Computed values

We ran MACE-MPA-0 (machine-learned potential) on TaRuN$_2$ (P-6, No. 174) (3 GPa) and found that its atomic volume is 10.7 Å3/atom. We ran PET-MAD-S 1.6 (machine-learned potential) on TaWGe$_2$Si$_2$ (C2/m, No. 12) and found that its atomic volume is 14.7 Å3/atom. When ordered Cd$_{1.5}$Zn$_{1.5}$CTe (Cmm2, No. 35) ((001) biaxial strain, ε = +3.6%) is calculated with GGA-PBE, the atomic volume is 21.6 Å3/atom. When Ta$_2$W$_3$Re (Cmm2, No. 35) is calculated with GGA-PBEsol, the atomic volume is 16.1 Å3/atom. When ordered Hg$_{0.8}$Zn$_{0.2}$Se (R3m, No. 160) is calculated with MACE-MPA-0 (machine-learned potential), the atomic volume is 29.5 Å3/atom. When Fe$_3$CoMn$_3$ (Cm, No. 8) is calculated with GGA-PBEsol (remark: doubtful), the atomic volume is 10.0 Å3/atom. We ran PET-MAD-S 1.6 (machine-learned potential) on SnSi$_2$ (I-4m2, No. 119) ((110) biaxial strain, ε = -0.8%) and found that its atomic volume is 24.5 Å3/atom. When Ti$_4$CoNi$_3$Si$_4$ (Pm, No. 6) is calculated with MACE-MPA-0 (machine-learned potential), the atomic volume is 13.2 Å3/atom. We ran PBE+D3(BJ) on ordered In$_{0.25}$Ga$_{0.75}$Te$_{0.25}$Se$_{0.75}$ (P3m1, No. 156) ((0001) biaxial strain, ε = +1%) and found that its atomic volume is 27.3 Å3/atom. We ran GGA-PBE on InAl$_2$N$_3$ (Cm, No. 8) ((010) biaxial strain, ε = +2.4%) and found that its atomic volume is 12.7 Å3/atom. When Lu$_2$Bi$_2$AsCl (P3m1, No. 156) (1 GPa) is calculated with r2SCAN+D3(BJ), the atomic volume is 27.3 Å3/atom. We ran GGA-PBE on MnFe$_3$ (P-6m2, No. 187) and found that its atomic volume is 10.3 Å3/atom. When Sb$_2$O$_5$ (antimony pentoxide) (P2$_1$/c, No. 14) (5 GPa) is calculated with SevenNet-0 (machine-learned potential), the atomic volume is 11.4 Å3/atom. Measurements on Sb2O5 (C2/c) at ambient pressure find a volume of 11.37 Å³/atom (diffraction). When Pb$_2$FeNbO$_6$ (Pmm2, No. 25) (NSP calculation) is calculated with GGA-PBEsol, the atomic volume is 12.1 Å3/atom. We ran GGA-PBE on Au$_5$Ni$_3$Sn$_8$ (P-3m1, No. 164) and found that its atomic volume is 21.4 Å3/atom. We ran rev-vdW-DF2 on HfSnS$_3$Se (P3m1, No. 156) and found that its atomic volume is 23.3 Å3/atom.